Ca3(BO3)As [P63/mmc] was studied in r2SCAN, where its shear modulus G equals 48 GPa and its Young's modulus E equals 118 GPa.

NbTi8AlCa10Si10O50 [P-1] was studied in r2SCAN+rVV10, where its volume per atom equals 11.4 Å³/atom.

Within r2SCAN, NiLaCa [Cmcm] is found to have a magnetic moment per atom of 0.00 Bohr magnetons per atom.

Within HSE06, rock-salt SrTe [Fm-3m] is found to have a computed bandgap of 2.44 eV. As measured, it has a smallest direct gap of 3.6 eV (optical spectroscopy).

Ca2Na2Si5O13 [P-1] was studied in r2SCAN, where its magnetic moment per atom equals 0.00 Bohr magnetons per atom.

Within r2SCAN+U, a (0001)-oriented surface of FeCuO3 [R-3] is found to have a surface energy per unit area of 1.13 J/m2.

Within r2SCANh, Tb2Sn2O7 [Fd-3m] is found to have an ε_inf of 3.87, a lowest Γ-point optical vibrational wavenumber of 62 cm-1 and a highest zone-centre vibrational frequency including the LO shift of 760 cm-1.

Within HSE06, CdSeO4 [Pmn21] is found to have a computed bandgap of 4.23 eV.

Within r2SCAN+rVV10, TlPt2Se3 [P-3m1] is found to have a volume per atom of 23.1 Å³/atom.

Within r2SCAN, Ti2Ta2C3 [C2/m] is found to have a formation enthalpy of -0.87 eV atom⁻¹.

Within Slack's formula on r2SCAN's elastic constants, Pt3MgO6 [Cmmm] is found to have a Slack-model lattice thermal conductivity κ_L at 300 K of 5.6 W/mK.

Within r2SCAN+U, V4Ba3O13 [C2/c] is found to have a shear modulus G of 15 GPa and a Young's modulus E of 41 GPa.